Calculated properties

La₂PtAs₂ (space group P6₃/mmc, hexagonal), (0001) in-plane biaxial strain of -1.5%; DFT-r2SCAN; average volume per atom 25.0 A^3/atom
CeFeGa₂ (space group Cmcm, orthorhombic); r²SCAN+rVV10; average volume per atom 17.7 A^3/atom
GeSi5 (space group P3m1), -2.4% uniaxial strain along [11-20]; GFN1-xTB (tight binding); average volume per atom 22.1 A^3/atom
CaPbY₄O₈ (space group F4̄3m, cubic); MACE-MPA-0 (machine-learned potential); average volume per atom 16.6 A^3/atom
GePbC (space group Ima2, orthorhombic), external pressure of 9 GPa; DFT-r2SCAN; average volume per atom 17.8 A^3/atom
ReRu₃ (space group P6₃/mmc, hexagonal); MS1; average volume per atom 13.6 A^3/atom
CaPb4Te5 (space group I4/m); DFT-r2SCAN; average volume per atom 34.6 A^3/atom
ScInB2N4 (space group P4/mmm); PET-MAD-S 1.6 (machine-learned potential); average volume per atom 9.7 A^3/atom
C10H8N6 (space group P21), at 0.5 GPa; PET-OMat-S+D3(BJ) (machine-learned potential) (remark: doubtful: it relaxed to a cell whose proportions differ from the given one's by over 8%); average volume per atom 10.1 A^3/atom; vs measured: C10H8N6 (P21) at ambient pressure: volume 10.59 Å³/atom (172 K, diffraction)
Nb₃CrAl₂B₂ (space group P3m1, trigonal); PET-OMat-S (machine-learned potential); average volume per atom 14.5 A^3/atom
Pb₄GaTaO₈ (space group Cmmm, orthorhombic), external pressure of 2 GPa; PET-MAD-S 1.6 (machine-learned potential); average volume per atom 14.1 A^3/atom
SrCo₄P₃ (space group P4/mmm, tetragonal); DFT-r2SCAN; average volume per atom 14.2 A^3/atom
CSe₂ (space group P4₂/mnm, tetragonal); rVV10; average volume per atom 29.4 A^3/atom
SnGeSeTe (space group R3m), +2% uniaxial strain along [0001]; rVV10; average volume per atom 29.5 A^3/atom
Fe₆Co₂MnNi (space group P4mm, tetragonal), P4mm site ordering, fraction of unlike pairs = 14%; DFT-PBEsol; average volume per atom 11.0 A^3/atom
TaAu₃Ni (space group C2/c, monoclinic); PET-OMat-S (machine-learned potential); average volume per atom 16.4 A^3/atom
Ca₂Ag₂AlSn₃ (space group Cm, monoclinic), external pressure of 0.5 GPa; SevenNet-l3i5 (machine-learned potential); average volume per atom 24.1 A^3/atom
Pb₃CdSe₄ (space group I4/mmm, tetragonal), external pressure of 2 GPa; DFT (LDA); average volume per atom 25.5 A^3/atom
CoPt₆In (space group P4/mmm, tetragonal), (001) in-plane biaxial strain of -1%; MACE-MPA-0 (machine-learned potential) (remark: not the ground state); average volume per atom 15.5 A^3/atom
Ti7Ni6 (space group R-3m), -0.75% biaxial strain in the (0001) plane; DFT-HSE06; average volume per atom 13.4 A^3/atom
Co₂Pt₂Ni₃Al₇ (space group P4/mmm, tetragonal), (001) in-plane biaxial strain of -2%; SevenNet-0 (machine-learned potential); average volume per atom 12.6 A^3/atom
Cs2NiF5 (space group P4/mmm); DFT-PBEsol; average volume per atom 20.4 A^3/atom
Be2AlGaSi2P6 (space group P1); MACE-MPA-0 (machine-learned potential); average volume per atom 18.1 A^3/atom
Mn2HgS2Te (space group I-4m2); DFT-PBEsol (remark: not the ground state); average volume per atom 25.2 A^3/atom